DFT results

Task: estimate the DFT-PBEsol result for copper indium disulfide (CuInS2) (space group P63/mmc, hexagonal).
Answer: volume 22.5 Å³ per atom
Experimentally, CuInS2 (I-42d) has a volume of 21.22 Å³/atom (diffraction).